Calculated properties

formula & symmetry & case & functional & remark & result & experimental value \\
\hline
PdNi3Ge2Si2 & Pm, #6 & - & PBE & doubtful & electronic DOS in a window of about ±0.2 eV centered on the Fermi energy 0.302 states/eV per atom & - \\
SnCd2Se2Te & Immm, #71 & - & MACE-MPA-0 (machine-learned potential) & - & formation enthalpy -0.4 eV/atom & - \\
WS2 (tungsten disulphide) & - & 2D slab, +3.2% uniaxial strain in its plane, at right angles to a shortest lattice vector & PBE & - & E_strain 11.93 meV atom⁻¹; σ2D (uniaxial, tensile positive) 4.029 N/m & - \\
HfWMo2N4 & C2/m, #12 & - & PBE & - & electronic DOS in a window of about ±0.2 eV centered on the Fermi energy 0.366 states/eV per atom & - \\
Ir2Pd & I4/mmm, #139 & - & PET-OMat-S (machine-learned potential) & - & mean atomic volume 15 Å³ per atom & - \\
M'-lutetium tantalate & - & - & LAK & - & mean atomic volume 12 Å³ per atom & volume 11.92 Å³/atom (diffraction) \\
ordered Sn0.2Si0.8C & Cm, #8 & +1% uniaxial strain along [010] & PBEsol & - & calculated lowest direct bandgap 1.353 eV & - \\
Sc2AlInN4 & Imma & at 6 GPa & PBEsol & - & lattice constant a 6.241 Å; b-axis lattice constant 8.736 Å; c-axis lattice parameter 6.216 Å; density 5.639 g/cc; mean nearest-neighbour distance 2.150 Å; min. N–1NN distance 2.109 Å & - \\
MnSiO3 (manganese metasilicate) & R-3, #148 & - & SevenNet-0 (machine-learned potential) & - & incompressibility 179 GPa & MnSiO3 (clinopyroxene P21/c): bulk modulus 102 GPa \\
LaPb2TaO6 & C2/m, #12 & +3% biaxial strain in the (001) plane, other dimensions held & MACE-MPA-0 (machine-learned potential) & - & E_strain 21.57 meV atom⁻¹; average in-plane stress (tensile positive) 6.782 GPa & - \\
NiCl2 & R-3m & on the lattice of NiBr2 & rev-vdW-DF2 & doubtful & directionally averaged hole effective mass (harmonic mean) 1.514 m₀ & - \\
Co6Pd & C2/m, #12 & -3% biaxial strain in the (100) plane, other dimensions held & WC & - & electronic DOS in a window of about ±0.2 eV centered on the Fermi energy 1.004 states/eV per atom; spin polarization near the Fermi level -67.75 %; largest single-site spin moment (m_max) 1.639 μB & - \\